Q: What does HSE06 give for M'-type TaYO₄?
A: The computed direct band gap is 6.12 eV.
When TaYO4 (C2/c) is measured, the band gap is 5.0 eV (transmittance).

Task: estimate the DD-r2SCANH with spin-orbit coupling result for Cu2MgSiSe2S2 (Pmn21).
Answer: computed E_gap 2.73 eV

Task: estimate the r2SCAN+rVV10 result for RbHf2Se6 (Immm).
Answer: mass per unit volume 6.70 g/cm3, decomposition energy (negative if stable) 14 meV per atom, energy of cohesion 4.69 eV atom⁻¹ and total density of states (TDOS) at E_F 0.07 per eV per atom

Q: What does r2SCAN+rVV10 give for KBa2O (Cmme)?
A: The mean atomic volume is 54.6 A^3/atom.

Task: estimate the r2SCAN+DMFT at 600 K with a fixed double counting result for Mn₂PrSi₂ (I4/mmm, No. 139) (remark: 4f levels left out).
Answer: DMFT luminous transmittance of a 10 nm thick metallic film 29 %, paramagnetic gap from the DMFT optics calculation 0.0 eV, conductivity spectral weight from 0 to 0.5 eV in DMFT, normalised to its band-theory value 60 %, DMFT-calculated linear absorption coefficient for 5000 nm light 18.5 per μm, reflectivity at 5000 nm (DMFT) 76 % and solar-weighted absorptance of a smooth, flat surface from dynamical mean-field theory 48.4 %

Q: What does r2SCAN give for RhEu₂H₆ (Fm-3m, No. 225)?
A: The mean atomic volume is 11.6 A^3/atom.

Task: estimate the rev-vdW-DF2 result for SiTe (Cmc2₁, No. 36).
Answer: E_f 0.03 eV atom⁻¹

Q: What does r2SCAN+rVV10 give for the Cd₃Na (112) surface (Fm-3m, No. 225)?
A: The WF is 3.20 eV.

Task: estimate the r2SCAN result for Dy3GaO6 (Cmc21).
Answer: lattice thermal conductivity along the most conductive direction at room temperature (BTE, r2SCAN) 7.29 W/(m K) and lattice thermal conductivity enhancement on isotopic purification at room temperature (r2SCAN) 0.26 %

Q: What does HSE06 give for IrCoCa₂O₆ (P2₁/c, No. 14)?
A: The computed direct band gap is 0.97 eV.

Task: estimate the PBEsol, with HSE06's band energies result for BaAs2O6 (P-31m).
Answer: electron mobility weighted by the density-of-states effective mass to the power 3/2 17 cm2/V·s and electron mobility along the c axis 38 cm2/V·s

Task: estimate the r2SCAN result for the FeMo₅V₆ (100) surface (Immm, No. 71).
Answer: WF 4.60 eV

Q: What does HSE06 give for Au2SnO3 (P212121)?
A: The net magnetic moment μ is 0.00 Bohr magnetons per atom.

Q: What does Boltzmann equation in r2SCAN give for Sm₂SrO₄ (Fd-3m, No. 227)?
A: The relative coherence contribution to the lattice thermal conductivity at room temperature (BTE, r2SCAN) is 3.00 %, the r2SCAN Boltzmann-transport lattice thermal conductivity anisotropy (highest/lowest direction) at room temperature is 1.00, the minimum over directions of the lattice thermal conductivity κ_l at room temperature from r2SCAN Boltzmann transport is 11.65 W/(m K), the mean relative spectral width of the phonon modes at room temperature from Boltzmann transport theory at the r²SCAN level is 2.10 %, the r2SCAN BTE lattice thermal conductivity at room temperature, averaged over x, y and z is 11.65 W/(m K) and the average lattice thermal conductivity at room temperature for a grain size of 20 nm (r2SCAN) is 2.9 W/(m K).

Q: What does r2SCAN give for the Ga₄SiO₈ (20-1) surface (C2/m, No. 12)?
A: The ionization energy is 8.23 eV.

Task: estimate the r2SCAN+rVV10 result for TlTeI₃ (P2₁/c, No. 14).
Answer: mass per unit volume 5.87 g/cm3, decomposition energy (negative if stable) 68 meV per atom and energy of cohesion 2.16 eV atom⁻¹